DFT results

[PBE] SnGe2SiO8 (P3), at 15 gigapascals: average volume per atom = 15.1 Å³ per atom
[LDA] defect chalcopyrite In2CdTe4: average volume per atom = 33.4 Å³ per atom [expt.: volume 34.10 Å³/atom (diffraction)]
[rev-vdW-DF2] cadmium tin oxide CdSn3O4 (P4mm): average volume per atom = 18.0 Å³ per atom
[PBEsol] Pb3S2Se (I4/mmm), under uniaxial strain of +0.5% in the [001] direction: average volume per atom = 26.7 Å³ per atom
[r²SCAN] W-Pt compound WPt3 (I4/mmm), -1.5% (001) biaxial strain: average volume per atom = 15.0 Å³ per atom
[PBEsol] platinum bismuth antimonide Pt4Bi7Sb (R3), -1.6% (0001) biaxial strain: average volume per atom = 24.6 Å³ per atom
[optB88-vdW] AlBiSb2Te6 (R3m): average volume per atom = 33.3 Å³ per atom
[r²SCAN] baddeleyite-type TiO2 (P21/c): average volume per atom = 9.7 Å³ per atom [expt.: volume 8.68 Å³/atom (diffraction)]
[AM05] ideal β-cristobalite GeO2, +1% (110) biaxial strain: average volume per atom = 21.7 Å³ per atom [expt.: unstrained GeO2 (P42/mnm): volume 9.21 Å³/atom (diffraction)]
[PBE+D3(BJ)] WPtS4 (P2/m): average volume per atom = 18.3 Å³ per atom
[SevenNet-l3i5+D3(BJ) (machine-learned potential)] hafnium zirconium oxide HfZr3O8 (P-4m2): average volume per atom = 11.4 Å³ per atom
[revPBE] AlIn2SbAs2 (P3m1), +1.6% (0001) biaxial strain: average volume per atom = 31.4 Å³ per atom
[r²SCAN] Ta2NbVO10 (Pm), +2% biaxial strain in the (100) plane: average volume per atom = 13.8 Å³ per atom
[PET-OMat-S (machine-learned potential)] TaOTe (Cmmm): average volume per atom = 18.9 Å³ per atom
[PBE] rhombohedral KNbO3 (R3m): average volume per atom = 13.4 Å³ per atom [expt.: KNbO3 (P4mm): volume 12.98 Å³/atom (diffraction)]
[EAM (force field)] Co-Ni-Cu compound Co2NiCu2 (Immm): average volume per atom = 11.3 Å³ per atom
[LDA] SnSeTe (P3m1), at 2 gigapascals: average volume per atom = 26.2 Å³ per atom
[rev-vdW-DF2] In2ClI (Amm2), under uniaxial strain of -1.5% in the [010] direction: average volume per atom = 33.6 Å³ per atom
[PBEsol] Nb2AlCN2 (I4mm): average volume per atom = 10.1 Å³ per atom
[r2SCAN+D3(BJ)] ZnHgSSe (P3m1): average volume per atom = 24.0 Å³ per atom
[rev-vdW-DF2] chromium bromide CrBr3 (R-3), -0.5% (0001) biaxial strain: average volume per atom = 26.1 Å³ per atom [expt.: unstrained CrBr3 (R-3): volume 25.74 Å³/atom (diffraction)]
[PET-OMat-S (machine-learned potential)] hafnium molybdenum selenide HfMoSe5 (I4mm), at 2 gigapascals: average volume per atom = 38.6 Å³ per atom
[PBEsol] ZnPbSSe (P3m1): average volume per atom = 27.4 Å³ per atom
[MACE-MPA-0 (machine-learned potential)] Ca-Zr-Pd-Pb compound CaZrPd2Pb (Cmmm), at 2 gigapascals: average volume per atom = 21.2 Å³ per atom